Compound  Space group  System  Theory  Result  expt.
RbPu2Br7  Cmmm  -  r2SCAN+rVV10  electron effective mass 6.10 m_e  -
tetragonal NiMnLaC₂  No. 119  -  r2SCAN meta-GGA  states at the Fermi level per eV per atom of its element (La 5d) 0.55; states at the Fermi level per eV per atom of its element (La 4f) 0.099; states at the Fermi level per eV per atom of its element (Mn 3d) 0.81; states at the Fermi level per eV per atom of its element (Ni 3d) 0.22; states at the Fermi level per eV per atom of its element (C 2p) 0.13  -
orthorhombic CoTaTi  No. 70  -  r2SCAN meta-GGA  sizes of spin moments (with spin-orbit coupling, Ti) 0.36 μB; net spin moment (with spin-orbit coupling) 0.35 μB per formula unit  -
rhombohedral CdBaK₂Br₆  No. 146  -  r2SCAN+rVV10  electron mass (in the ab plane) 0.52 m_e; electron mass (along c) 0.49 m_e  -
orthorhombic Al₄Cu₂Y  No. 62  -  r2SCAN meta-GGA  unscreened plasma energy of free electrons 3.67 eV; least unscreened plasma energy over polarisations 2.41 eV; lowest plasmon 15.40 eV; sunlight absorbed by an opaque piece 40 %; daylight through a 10 nm film 15 %; width of hyperbolic range 0.00 eV  -
rhombohedral Pu₃CeCa₄N₈  No. 166  -  r2SCAN meta-GGA  mean Bader basin volume (Ca) 12.5 Å³; mean Bader basin volume (Ce) 16.5 Å³; mean Bader basin volume (Pu) 16.9 Å³; mean Bader basin volume (N) 15.9 Å³  -
CsK2MoS4  Fmm2  -  r2SCAN+rVV10 shifted to the HSE06 gap  refractive index at long wavelengths 2.43; electronic permittivity 5.92; refractive index at 589 nm 2.32; birefringence at long wavelengths 0.391; birefringence at 589 nm 0.738; onset of direct absorption at 1 per μm 1.14 eV  -
tetragonal ScBaS₂F  No. 123  -  r2SCAN shifted to the HSE06 gap  refractive index at long wavelengths 2.27; electronic permittivity 5.15; refractive index at 589 nm 2.42; birefringence at long wavelengths 0.342; birefringence at 589 nm 0.476; onset of direct absorption at 1 per μm 2.65 eV  -
monoclinic SnGa₄In₅  No. 8  recoil-free γ-ray resonance absorption by tin-119  r2SCAN meta-GGA  isomer shift against CaSnO3 or SnO2 (Sn) 2.57 mm/s; quadrupole splitting (Sn) 1.08 mm/s; field gradient Vzz (Sn) -11.6 ×10²¹ V/m²; field gradient's asymmetry (Sn) 0.88  -
triclinic C₈H₂O₃Br₂  No. 2  -  r2SCAN + spin-orbit coupling  r2SCAN gap with the coupling 2.59 eV  -
hexagonal AuAgLa₂Si₂  No. 187  -  r2SCAN meta-GGA  unscreened plasma energy of free electrons 1.92 eV; least unscreened plasma energy over polarisations 0.92 eV; lowest plasmon 13.10 eV; sunlight absorbed by an opaque piece 51 %; daylight through a 10 nm film 36 %; width of hyperbolic range 0.00 eV  -
tetragonal PbCs₂I₂Br₂  No. 139  -  r2SCAN shifted to the HSE06 gap + spin-orbit coupling  refractive index at long wavelengths 2.03; electronic permittivity 4.12; refractive index at 589 nm 2.16; birefringence at long wavelengths 0.016; birefringence at 589 nm 0.078; onset of direct absorption at 1 per μm 1.80 eV  -
trigonal YbLi₃Sb₂  No. 164  -  r2SCAN meta-GGA  resistivity times mean free path along worst axis 38.9 ×10⁻¹⁶ Ω m²  -
cubic SnFe₄Ta  No. 216  -  r2SCAN + spin-orbit coupling  orbital moments (spins along a, Ta) -0.052 μB; orbital moments (spins along a, Fe) 0.060 μB; orbital moments (spins along a, Sn) 0.004 μB  -
L12 Pd3Pt  Pm-3m  -  r2SCAN meta-GGA  site moments (Pd) 0.38 μB; site moments (Pt) 0.42 μB  -
monoclinic In₂Mg₃La  No. 12  -  r2SCAN meta-GGA  volume 25.6 Å³/atom  -
cubic RhCoZrHf  No. 216  -  r2SCAN meta-GGA  volume 17.0 Å³/atom  -
Rh2Al  Pnma  -  r2SCAN meta-GGA  plasma frequency 3.42 eV; rms Fermi velocity 3.23 ×10⁵ m/s; resistivity times mean free path 14.5 ×10⁻¹⁶ Ω m²; lowest plasma frequency 2.56 eV; highest plasma frequency 4.04 eV; resistivity times mean free path along best axis 10.8 ×10⁻¹⁶ Ω m²  -
tetragonal Pd₃NiBa₂Sb₄  No. 115  -  r2SCAN meta-GGA  states at the Fermi level per eV per atom of its element (Ba 5d) 0.46; states at the Fermi level per eV per atom of its element (Ni 3d) 1.05; states at the Fermi level per eV per atom of its element (Pd 4d) 0.29; states at the Fermi level per eV per atom of its element (Sb 5s) 0.046; states at the Fermi level per eV per atom of its element (Sb 5p) 0.52  -
tetragonal IrFe₂V  No. 123  -  r2SCAN meta-GGA  nearest neighbours (Fe–Fe) 2.62 Å; nearest neighbours (V–Ir) 2.62 Å  -
orthorhombic Sr₃GeI₈  No. 21  -  r2SCAN+rVV10  nearest neighbours (Ge–I) 3.02 Å; nearest neighbours (Sr–I) 3.21 Å  -
monoclinic C₁₀H₇BF₂  No. 14  -  r2SCAN+rVV10  volume 9.7 Å³/atom  -
tetragonal dicalcium magnesium disilicate (Ca₂MgSi₂O₇)  No. 113  -  r2SCAN meta-GGA  elastic constant (C11) 158 GPa; elastic constant (C12) 88.8 GPa; elastic constant (C13) 54.3 GPa; elastic constant (C33) 164 GPa; elastic constant (C44) 28.5 GPa; elastic constant (C66) 63.5 GPa  C11 = 175 GPa (295 K, piezoelectric resonance), C13 = 66 GPa (295 K, piezoelectric resonance), C33 = 151 GPa (295 K, piezoelectric resonance), C44 = 30 GPa (295 K, piezoelectric resonance), C66 = 54 GPa (295 K, piezoelectric resonance)
cubic Ga₆Pd₇Mg₄  No. 229  -  r2SCAN meta-GGA  field gradient Vzz (Mg) 2.04 ×10²¹ V/m²; field gradient's asymmetry (Mg) 0.00; quadrupole coupling size (Mg) 9.81 MHz; highest NQR line (Mg) 2.94 MHz; field gradient Vzz (Ga) -2.87 ×10²¹ V/m²; field gradient's asymmetry (Ga) 0.00  -